{"formula": "Mg3Ga", "sg": "Pm-3m, cubic", "xc": "DFT-r2SCAN", "volume per atom [Å3/atom]": 20.1}
{"formula": "Tl2Ag2ThTe4", "sg": "C2/m, monoclinic", "xc": "DFT-HSE06", "computed smallest direct band-gap energy E_g,dir [eV]": 1.34}
{"formula": "BiMg2InO6", "sg": "R3, rhombohedral", "xc": "r2SCAN, averaged at 300 K", "average hole effective mass [m_e]": 3.64}
{"formula": "Mg2In", "sg": "P-62m, hexagonal", "xc": "DFT-r2SCAN", "density [g/cm^3]": 4.00, "formation energy with respect to competing phases [meV atom⁻¹]": -7, "atomisation energy per atom [eV per atom]": 2.07, "N(E_F) [per eV per atom]": 0.32}
{"formula": "Zn2Mo3O8", "sg": "R3m, rhombohedral", "xc": "DFT-r2SCAN", "density [g/cm^3]": 6.04, "formation energy with respect to competing phases [meV atom⁻¹]": 45, "atomisation energy per atom [eV per atom]": 5.22}
{"formula": "BaGa2O4", "sg": "I-4, tetragonal", "xc": "DFT-r2SCAN", "volume per atom [Å3/atom]": 16.5}
{"formula": "Sc2O2ICl", "sg": "Pmm2, orthorhombic", "xc": "r2SCAN+D4", "remark": "or more", "electron effective mass in the heaviest direction [m_e]": 50, "m_h* along the heaviest direction [m_e]": 50}
{"formula": "Li2HgSnSe4", "sg": "I-42m, tetragonal", "xc": "DFT-HSE06", "magnetic moment [μB/atom]": 0.00}
{"formula": "LiMgIn4", "sg": "P4/mmm", "xc": "DFT-r2SCAN", "width of the spectral range with hyperbolic behavior [eV]": 0.00, "chroma in the L*a*b* color space": 1, "CIE L*": 94, "red–green coordinate a*": 0.00, "b* component in CIE L*a*b* color space": 1, "plasma energy (minimum over polarisation directions) [eV]": 7.38}
{"formula": "RbInSi2S6", "sg": "I4/mcm, tetragonal", "xc": "r2SCAN+rVV10", "volume per atom [Å3/atom]": 27.9}
{"formula": "PoS2", "sg": "R-3m, rhombohedral", "xc": "r2SCAN+D4", "density [g/cm^3]": 5.64, "formation energy with respect to competing phases [meV atom⁻¹]": -59}
{"formula": "CoFeO4", "sg": "Cmmm", "xc": "DFT-r2SCAN", "largest atomic magnetic moment [μ_B]": 1.60, "net magnetization [T]": 0.67, "absolute spin polarisation at the Fermi level [%]": 100, "energy gain of the FM state over the most stable alternative spin configuration [meV per magnetic atom]": 6}
{"formula": "Ba2IrPdI", "sg": "P-6m2", "xc": "r2SCAN+rVV10", "density [g/cm^3]": 7.23, "atomisation energy per atom [eV per atom]": 4.51, "N(E_F) [per eV per atom]": 0.23}
{"formula": "RbGaO2", "sg": "I-42d, tetragonal", "xc": "DFT-r2SCAN", "density [g/cm^3]": 4.79, "formation energy with respect to competing phases [meV atom⁻¹]": -82, "atomisation energy per atom [eV per atom]": 4.33}
{"formula": "PtAlP", "sg": "F-43m, cubic", "xc": "r2SCAN, for the best-conducting or the mean polarisation", "lowest plasmon energy (best-conducting or mean polarization) [eV]": 20.21}
{"formula": "LaNi5P3", "sg": "Cmcm, orthorhombic", "xc": "DFT-r2SCAN", "magnetic moment [μB/atom]": 0.00}
{"formula": "SrPtSb", "sg": "P-6m2, hexagonal", "xc": "DFT-r2SCAN", "volume per atom [Å3/atom]": 27.0}
{"formula": "ScNiSi2", "sg": "Cmcm, orthorhombic", "xc": "r2SCAN, for the best-conducting or the mean polarisation", "lowest plasmon energy (best-conducting or mean polarization) [eV]": 18.11}
{"formula": "Ti3B2N2", "sg": "R-3m, rhombohedral", "xc": "DFT-PBE", "volume per atom [Å3/atom]": 9.2}
{"formula": "TiPdGe", "sg": "Pnma", "xc": "DFT-r2SCAN", "magnetic moment [μB/atom]": 0.00}
{"formula": "Sr2GaN2I", "sg": "R-3m, rhombohedral", "xc": "r2SCAN+rVV10", "density [g/cm^3]": 4.38, "formation energy with respect to competing phases [meV atom⁻¹]": 93, "atomisation energy per atom [eV per atom]": 4.04}
{"formula": "Tl4BaV2O8", "sg": "I41/a, tetragonal", "xc": "r2SCAN+rVV10", "density [g/cm^3]": 7.18, "atomisation energy per atom [eV per atom]": 5.04}
{"formula": "CeRuSi", "sg": "P4/nmm, tetragonal", "xc": "DFT-r2SCAN", "volume per atom [Å3/atom]": 20.4, "lab value": "volume = 20.24 Å³/atom (diffraction)"}
{"formula": "NaSeO2F", "sg": "Cc, monoclinic", "xc": "DFT-r2SCAN", "high-frequency dielectric constant ε_∞": 2.65, "wavenumber of the lowest optical phonon at the Γ point [1/cm]": 73, "frequency of the highest optical mode at the Γ point (LO–TO splitting included) [1/cm]": 933, "average frequency of the IR-active modes [1/cm]": 146}